[HSE06] antiperovskite Sr3SnO (space group Pm-3m): total magnetic moment per atom = 0.00 μB per atom
[r²SCAN] infinite-layer CaFeO₂ (space group #123): total magnetic moment per atom = 0.00 μB per atom
[r²SCAN] FeCoP₃Se (space group #2): E_form = -0.43 eV atom⁻¹
[r²SCAN] Cs₂OsO₄ (space group #189): average volume per atom = 20.2 Å3/atom
[DD-RSH-CAM with spin-orbit coupling] KSeH (space group #11): calculated electronic band gap = 5.20 eV
[BEEF-vdW against the same mixture] MgCoSi (space group #62), compare: mixture: BEEF-vdW energy relative to the mixture of competing phases = 22 meV/atom
[PBE] Fe₂NiAl (space group #216): total magnetic moment per atom = 1.20 μB per atom [observed: saturation moment per atom = 1.115 μB (inverse Heusler, Hg2CuTi type, SQUID magnetometry)]
[r²SCAN] TlInS₂-III: average volume per atom = 24.2 Å3/atom [observed: volume = 23.43 Å³/atom (diffraction)]
[r²SCAN] Na₂MnNiH₆ (space group #127): total magnetic moment per atom = 0.00 μB per atom
[PBE linear response, mean field] Co₃NiPtCu (space group #5), transition: Curie: Curie temperature T_C in the mean-field approximation (linear-response method) = 1365 K
[r²SCAN] NiIr3AlSi3 (space group R3): E_form = -0.69 eV atom⁻¹
[r²SCAN] Sc2IrCd (space group Fm-3m): E_form = -0.67 eV atom⁻¹
[r2SCAN+U] Mn₃Cr₂Si₃O₁₂ (space group #230) (remark: the magnetic order is undecided): total magnetic moment per atom = 1.05 μB per atom
[r²SCAN] KFe₂P₂ (space group #139): volumetric mass density = 3.61 g/cm^3, signed distance to the hull of all other phases (positive above) = -58 meV/atom, cohesive energy = 3.89 eV atom⁻¹
[PBE] CsCrI₃ (space group #15): total magnetic moment per atom = 0.00 μB per atom
[r²SCAN] M-fergusonite DyTaO₄: average volume per atom = 12.2 Å3/atom [observed: DyTaO4 (P2/c): volume = 12.36 Å³/atom (diffraction)]